First-principles data

Q: What does SevenNet-0+D3(BJ) (machine-learned potential) give for BiLa<sub>2</sub>O<sub>8</sub>Sb (space group C2)?
A: The polycrystalline transverse sound velocity is 2.683 km/s and the Debye characteristic temperature from elastic data is 366.5 K.

Task: estimate the DFT-r2SCAN result for the (110) surface plane of C<sub>3</sub>N<sub>2</sub>Zr<sub>6</sub> (space group C2/m) (4.7 Å thick film).
Answer: specific surface energy 2.55 J m-2

Q: What does DFT-HSE06 give for Cu<sub>2</sub>LaS<sub>2</sub>Te<sub>2</sub>Y (space group Pc)?
A: The calculated band gap is 1.13 eV.

Q: What does DFT-HSE06 give for a neutral Bi vacancy in CoCuSnBi (space group P3m1) (36-atom cell, from the pure elements) (remark: doubtful: it includes the strain energy of another functional's geometry)?
A: The formation enthalpy is 2.38 eV.

Task: estimate the DFT-r2SCAN result for a neutral vacant Sn site (next to 6 Nb and 6 Sn) in CNbSnTi (space group P-6m2) (32 atoms per supercell).
Answer: mean outward displacement of first-shell atoms from the defect site -0.011 Å and largest displacement magnitude among host-lattice atoms 0.067 Å

Task: estimate the DFT-r2SCAN result for the (110) surface plane of half-Heusler RhSbTi (space group F-43m) (4.3 Å thick film).
Answer: specific surface energy 1.58 J m-2

Q: What does DFT-PBEsol give for a neutral vacant Zn site (site 1 of 2) in CdS<sub>2</sub>Zn (space group Pmm2) (supercell size: 24 atoms, reference: pure elements) (remark: doubtful)?
A: The formation enthalpy is 4.10 eV.

Task: estimate the DFT-PBEsol result for Br<sub>2</sub>ClCs<sub>3</sub> (space group P-3m1).
Answer: incompressibility 13 GPa

Task: estimate the DFT-PBEsol result for Ag<sub>4</sub>AlCo<sub>2</sub>Cu (space group P4mm) (remark: doubtful).
Answer: spin polarization around the Fermi energy -35.37 %

Task: estimate the vdW-DF3-opt2 result for Cd<sub>4</sub>HgS<sub>6</sub>Zn (space group Cm).
Answer: ΔH<sub>f</sub> -0.64 eV atom⁻¹

Task: estimate the DFT-HSE06 result for a neutral vacant Pb site (site 2 of 2) in Pb<sub>6</sub>S<sub>2</sub>SeTe<sub>3</sub> (space group C2/m) (supercell size: 36 atoms, reference: pure elements) (remark: doubtful: it includes the strain energy of another functional's geometry).
Answer: formation enthalpy 2.64 eV

Task: estimate the DFT-PBEsol result for the (110) surface plane of InNbTi<sub>2</sub> (space group Fm-3m) (4.6 Å thick film).
Answer: calculated band gap 0.00 eV

Task: estimate the DFT-r2SCAN result for Cl<sub>5</sub>Cs<sub>4</sub>I<sub>7</sub>Pb<sub>4</sub> (space group Pm).
Answer: mean nearest-neighbour (NN) separation for iodine 3.214 Å and mean nearest-neighbour (NN) separation for chlorine 2.870 Å

Task: estimate the HISS result for the (110) surface plane of Sc<sub>4</sub>SeTe<sub>4</sub> (space group C2/m) (3.8 Å thick film) (remark: doubtful: it includes the strain energy of another functional's geometry).
Answer: specific surface energy 0.61 J m-2

Q: What does PET-OMat-S (machine-learned potential) give for CoFe<sub>4</sub>Mn<sub>2</sub> (space group R3m)?
A: The modulus of rigidity (Hill average) is 76.38 GPa, the polycrystalline Young's modulus (Hill) is 162.7 GPa, the C<sub>11</sub> is 205.4 GPa, the C<sub>12</sub> is 14.61 GPa, the C<sub>13</sub> is -31.52 GPa and the C<sub>33</sub> is 247.3 GPa.

Task: estimate the DFT-PBEsol result for Mg<sub>4</sub>Mo<sub>3</sub>N<sub>8</sub>W (space group Imm2).
Answer: hole conductivity effective mass (directional harmonic mean) 0.400 mₑ and energy of mixing ΔE<sub>mix</sub> (reference states: MgMoN<sub>2</sub> and MgWN<sub>2</sub>, both in space group P63/mmc) -1.592 meV/atom

Q: What does DFT (LDA) give for a Sb-on-Se substitution (next to 1 Mo and 2 Ti) in Mo<sub>3</sub>Se<sub>3</sub>Te<sub>5</sub>Ti (space group P1) (site fraction 1/6)?
A: The DOS within ~0.4 eV of E<sub>F</sub> is 0.539 states/eV per atom.

Task: estimate the DFT-PBEsol result for the (10-10) surface plane of calcium-intercalated graphite (C<sub>6</sub>Ca) (3.7 Å thick film).
Answer: specific surface energy 2.30 J m-2

Task: estimate the DFT-HSE06 result for a neutral K vacancy (next to 4 K and 6 Tl) in KTl (space group Cmce) (24-atom cell).
Answer: calculated ε(lowest unoccupied) − ε(highest occupied) 0.000 eV, M<sub>tot</sub> per cell 1 μB and highest spin moment of any atom 0.063 μB

Task: estimate the DFT-HSE06 result for a neutral vacant Se site (3-fold site) in a sheet of HSe<sub>2</sub>Y (supercell size: 32 atoms, reference: pure elements).
Answer: formation enthalpy 1.48 eV

Q: What does DFT-r2SCAN give for a C-on-N substitution in a sheet of AtHfN (site fraction 1/8)?
A: The length of lattice vector a is 3.702 Å, the unit-cell edge length b is 4.172 Å, the thickness between the outermost atoms is 6.521 Å, the mean dopant-site bond length (CN = 4) is 2.137 Å and the per-atom area change ΔA/A<sub>0</sub> is -0.297 %.

Task: estimate the DFT-r2SCAN result for AuCu<sub>2</sub>Y<sub>4</sub>Zn (space group R-3m).
Answer: length of lattice vector a 4.972 Å, unit-cell parameter c 24.51 Å, ρ<sub>calc</sub> 7.072 g/cc, mean distance to the closest neighbouring atom 2.997 Å and shortest interatomic distance 2.946 Å

Task: estimate the r2SCAN+D3(BJ) result for a free-standing 2D crystal of AgHS (space group Aem2) (4-layer).
Answer: m<sub>e</sub>* 0.68 mₑ

Q: What does DFT-HSE06 give for the (001) surface plane of Ag<sub>2</sub>BaGeS<sub>4</sub> (space group I222) (8.0 Å thick film)?
A: The ionisation energy is 5.99 eV.

Q: What does DFT-HSE06 give for the (001) surface plane of LiNa<sub>3</sub>O<sub>5</sub>W (space group P-1) (14.1 Å thick film)?
A: The mean distance to the closest neighbouring atom is 2.005 Å, the film thickness t from the outermost nuclear positions is 13.23 Å and the shortest interatomic distance is 1.785 Å.

Q: What does DFT-r2SCAN give for Al<sub>4</sub>CaIr<sub>2</sub>Rh (space group R-3m)?
A: The length of lattice vector a is 4.204 Å and the unit-cell parameter c is 26.22 Å.

Q: What does DFT-PBEsol give for the (010) surface plane of BaI<sub>4</sub> (space group P-1) (15.7 Å thick film)?
A: The electron affinity (EA) is 4.18 eV.

Q: What does r2SCAN+rVV10 give for NbNi<sub>3</sub> (space group P6<sub>3</sub>/mmc) (remark: doubtful: it includes the strain energy of another functional's geometry)?
A: The ΔH<sub>f</sub> is -0.24 eV atom⁻¹.
In experiments on NbNi3 (Pmmn), the formation enthalpy is -130 kJ/mol (give or take 0.049, by calorimetry).

Q: What does DFT-r2SCAN give for Cu<sub>4</sub>Ge<sub>2</sub>SeTe<sub>5</sub> (space group P1)?
A: The mean Te–neighbor distance (4 nearest neighbors) is 2.595 Å.

Q: What does r2SCAN+SOC give for a Hf-on-Ca substitution in Ca<sub>2</sub>Ge<sub>3</sub>Pd<sub>4</sub>Si (space group C222) (site fraction 1/6)?
A: The DOS within ~0.4 eV of E<sub>F</sub> is 0.434 states/eV per atom.

Task: estimate the r2SCAN+rVV10 result for a neutral P-on-Co antisite defect in BaCo<sub>2</sub>O<sub>8</sub>P<sub>2</sub> (space group R-3) (supercell size: 52 atoms, reference: pure elements) (remark: doubtful: it includes the strain energy of another functional's geometry).
Answer: formation enthalpy 1.54 eV

Q: What does DFT (LDA) give for the (100) surface plane of CaRbSb (space group P4/nmm) (10.7 Å thick film)?
A: The electron affinity (EA) is 1.82 eV.